LaAg2Si2 in I4/mmm
functional: r2SCAN
volume: 19.8 Å³/atom
observed: volume 19.63 Å³/atom (diffraction)

Cu4In3AlSe8 in P1
functional: r2SCAN+rVV10
density: 5.56 g/cm³
energy above competing phases: 3 meV/atom
cohesive energy: 3.70 eV/atom

Gd2Sb in I4/mmm
functional: r2SCAN+rVV10
density: 8.39 g/cm³
energy above competing phases: -20 meV/atom
cohesive energy: 4.81 eV/atom
states at Fermi level: 0.47 per eV per atom

K2Ti2O5 (potassium dititanate) in C2/m, No. 12
functional: r2SCAN
shear modulus: 33 GPa
Young's modulus: 86 GPa

Mo7 Sb1 W24 in Fm-3m, No. 225
functional: r2SCAN
magnetic moment: 0.00 μB/atom

(1 1 0) Al8 Mn4 U1 surface in I4/mmm, No. 139
functional: r2SCAN
adsorption energy of whole NH3 in r2SCAN: -0.77 eV

β-chromium orthophosphate
functional: r2SCAN+U+rVV10
shear modulus: 90 GPa
Young's modulus: 222 GPa

double perovskite barium yttrium niobate
functional: HSE06
calculated band gap: 4.50 eV
observed: band gap 3.8 eV (powder, diffuse reflectance)

Al1 Dy2 S1 in Cmcm, No. 63, neutral point defect v_Al
functional: r2SCAN
remark: 4f moments left out
change of the net moment by a vacancy: 0.00 μB

K3Au3Sb2 in R-3m, neutral Au vacancy
functional: r2SCAN
change of the net moment by a vacancy: 1 μB

wolframite indium orthoniobate, point defect Cu_i
functional: r2SCAN, against HSE06's band edges
defect's donor level, below the conduction-band bottom: 0.57 eV
defect's deepest level, from the nearer band edge: 2.19 eV

β-MoB in Cmcm
functional: r2SCAN
elongation of the equilibrium shape: 1.01
flatness of the equilibrium shape: 1.05
share of the equilibrium shape on its main form of face: 58 %
mean surface energy of the equilibrium shape: 2.74 J/m²
formation energy of a 5 nm particle: -0.282 eV per atom
sphericity of the equilibrium shape: 0.92